1. LuYO3 [P63/mmc]: r²SCAN volume 14.6 Å³/atom
2. FeMoO4Cl [P4/nmm]: r2SCAN+U volume 17.0 Å³/atom [experimental value: volume 16.24 Å³/atom (diffraction)]
3. KPb2C2O6F [No. 194]: r2SCAN+rVV10 volume 13.8 Å³/atom [experimental value: volume 14.12 Å³/atom (296 K, diffraction)]
4. CuSrP2O7 [No. 14]: r²SCAN volume 12.4 Å³/atom [experimental value: volume 12.35 Å³/atom (293 K, diffraction)]
5. InScS3 [No. 11]: r2SCAN+rVV10 volume 24.5 Å³/atom
6. Zn2CdSe3 [No. 9]: r2SCAN+rVV10 volume 24.2 Å³/atom
7. catamarcaite (Cu6GeWS8): r²SCAN volume 18.9 Å³/atom [experimental value: volume 18.98 Å³/atom (diffraction)]
8. Li4MoO5 [P-1]: r²SCAN volume 8.8 Å³/atom [experimental value: volume 8.91 Å³/atom (diffraction)]
9. BiTeCl (bismuth telluride chloride) [No. 186]: r2SCAN+rVV10 volume 33.0 Å³/atom
10. 1T-niobium ditelluride: r2SCAN+rVV10 volume 27.2 Å³/atom [experimental value: NbTe2 (C2/m): volume 26.20 Å³/atom (diffraction)]
11. Ga2Bi2BaO7 [No. 5]: r²SCAN volume 17.9 Å³/atom